compound & symmetry & case & functional & remark & result & measured \\
\hline
ordered Hf$_{0.5}$Ti$_{0.5}$Se$_2$ & - & isolated sheet & DFT (r2SCAN) & - & mean in-plane Young's modulus of the sheet 70.42 N/m & - \\
t-HfO$_2$ & - & - & DFT-PBE & doubtful: it includes the strain energy of another functional's geometry & formation energy -3.58 eV/atom & HfO2 (phase not stated): formation enthalpy = -271.1 kcal/mol (298 K) \\
SrSnNbTiO6 & F-43m & +1.5% biaxial strain in the (001) plane & DFT-PBE & - & density 5.610 g/cm³; mean distance to the nearest neighbour 2.170 Å; shortest distance from Sn to its first shell of neighbours 2.840 Å; longest distance from Sn to its first shell of neighbours 2.875 Å; strain normal to the (001) plane -0.940 % & - \\
SnHfSr$_2$O$_6$ & I4/m, tetragonal & - & DFT-PBE & - & volume 13.9 Å³/atom & - \\
In$_6$As$_5$N & P31m, trigonal & -1.2% biaxial strain in the (0001) plane & GFN1-xTB (tight binding) & - & volume 25.2 Å³/atom & - \\
ordered Mg$_{0.375}$Cd$_{0.125}$Zn$_{0.5}$O & Pm, monoclinic & +2.4% biaxial strain in the (001) plane & DFT (r2SCAN) & - & energy relative to the unstrained cell 7.627 meV/atom; mean in-plane stress, positive in tension 4.219 GPa & - \\
YC$_6$ & P6$_3$/mmc, hexagonal & - & MACE-MPA-0 (machine-learned potential) & without LO-TO splitting & highest zone-center phonon frequency 1038 cm-1 & - \\
wurtzite BeS & P6$_3$mc, hexagonal & - & DFT-PBEsol & - & shear modulus (Hill average) 64.94 GPa; Young's modulus (Hill average) 159.2 GPa; elastic constant C11 190.1 GPa; elastic constant C12 57.14 GPa; elastic constant C13 38.99 GPa & - \\
AgO & R3m, rhombohedral & - & DFT-PBEsol & - & density 6.795 g/cm³; mean distance to the nearest neighbour 2.142 Å; lattice constant a 3.501 Å; lattice constant c 8.553 Å; mean distance from the Ag site to its 4 nearest neighbours 2.142 Å & AgO (P21/c): density = 7.44 g/cm³ (293 K) \\
ordered Nb$_2$Sb$_{0.5}$As$_{0.5}$Bi & Pc, monoclinic & - & PET-OMat-S (machine-learned potential) & - & formation energy 0.02 eV/atom & - \\
HfSiO$_4$ & Cmmm, orthorhombic & - & PW91 & - & calculated band gap 1.80 eV & HfSiO4 (amorphous): band gap = 6.0 eV \\
ordered GaSe$_{0.5}$S$_{0.5}$ & P3m1, trigonal & +2% uniaxial strain along [11-20] & PET-OMat-S+D3(BJ) (machine-learned potential) & - & volume 23.2 Å³/atom & - \\
Zn$_2$MgO$_3$ & Cm, monoclinic & +1.2% biaxial strain in the (100) plane & DFT (LDA) & - & mean electron effective mass 0.22 m_e & - \\
ordered Mg$_{0.25}$Cd$_{0.25}$Zn$_{0.5}$O & P3m1, trigonal & +1.5% biaxial strain in the (11-20) plane & DFT-PBE & - & energy relative to the unstrained cell 2.723 meV/atom; mean in-plane stress, positive in tension 2.576 GPa & - \\
InCdSn$_2$ & Fm$\bar{3}$m, cubic & - & DFT-PBE & - & volume 26.9 Å³/atom & - \\
4H-SiC & - & -1.2% biaxial strain in the (0001) plane & Tersoff (force field) & - & energy relative to the unstrained cell 5.669 meV/atom; mean in-plane stress, positive in tension -7.677 GPa & - \\
zinc-blende InAs & F$\bar{4}$3m, cubic & -0.8% biaxial strain in the (001) plane & GFN1-xTB (tight binding) & - & volume 28.0 Å³/atom & unstrained InAs (F-43m): volume = 27.79 Å³/atom (diffraction) \\
MnTi2SnO6 & R3 & - & SevenNet-0 (machine-learned potential) & - & lowest optical phonon at the zone centre (negative if imaginary) 91.48 cm⁻¹ & - \\
SnNb$_3$S$_8$ & Imm2, orthorhombic & - & PBE+D3(BJ) & - & formation energy -0.88 eV/atom & - \\
ordered Ga$_{1.5}$In$_{0.5}$O$_3$ & Cm, monoclinic & - & DFT-PBEsol & - & mean distance from the In site to its 6 nearest neighbours 2.153 Å & - \\
AlSc2Ga3N6 & P3m1 & +2% uniaxial strain along [0001] & DFT-PBEsol & - & calculated band gap 1.24 eV & - \\
Sn$_4$Cu$_4$PdAu$_3$ & Amm2, orthorhombic & - & DFT-PBE & doubtful: it includes the strain energy of another functional's geometry & formation energy -0.12 eV/atom & - \\
Co$_6$MgGe$_3$Si$_3$ & P$\bar{6}$m2, hexagonal & at 3 GPa & DFT-PBE & - & lattice constant a 4.970 Å; lattice constant c 7.518 Å; density 7.023 g/cm³; mean distance to the nearest neighbour 2.373 Å; shortest distance from Mg to its first shell of neighbours 2.538 Å; longest distance from Mg to its first shell of neighbours 2.538 Å & - \\
ordered AlP$_{0.5}$As$_{0.5}$ & R3m, rhombohedral & +2.4% biaxial strain in the (0001) plane & PBE0 & - & calculated smallest direct gap 3.205 eV & - \\
MnAs$_2$F$_{12}$ & I$\bar{4}$2d, tetragonal & - & PBE+U & - & lattice constant a 7.666 Å; lattice constant c 15.64 Å & a = 7.508, c = 15.444 Å (293 K) \\
In3AlO6 & Cm & - & SevenNet-0 (machine-learned potential) & doubtful: it relaxed to a cell whose proportions differ from the given one's by over 8% & volume 12.9 Å³/atom & - \\
ordered Ba$_{0.5}$Sr$_{0.5}$ZrO$_3$ & Pmm2, orthorhombic & +1.5% biaxial strain in the (001) plane & rigid-ion Morse (force field) & doubtful & energy relative to the unstrained cell 8.335 meV/atom; mean in-plane stress, positive in tension 5.860 GPa & - \\
SnPb3SSe2Te & Fmm2 & - & DFT-PBEsol & - & formation energy -0.45 eV/atom & - \\
CuAu-I ordered In$_{0.5}$Ga$_{0.5}$As & - & -1.5% uniaxial strain along [110] & PET-MAD-S 1.6 (machine-learned potential) & - & energy relative to the unstrained cell 0.904 meV/atom; uniaxial stress, positive in tension -0.784 GPa & - \\
W$_2$NiLi$_2$O$_8$ & P$\bar{1}$, triclinic & +1% biaxial strain in the (010) plane & mBJ & - & net magnetic moment 0.15 μB/atom & - \\
Ti2CSi & Pmm2 & - & DFT-PBE & doubtful: it includes the strain energy of another functional's geometry & formation energy -0.33 eV/atom & - \\
RuCo2Si6 & P-3m1 & - & DFT (r2SCAN) & - & formation energy -0.36 eV/atom & - \\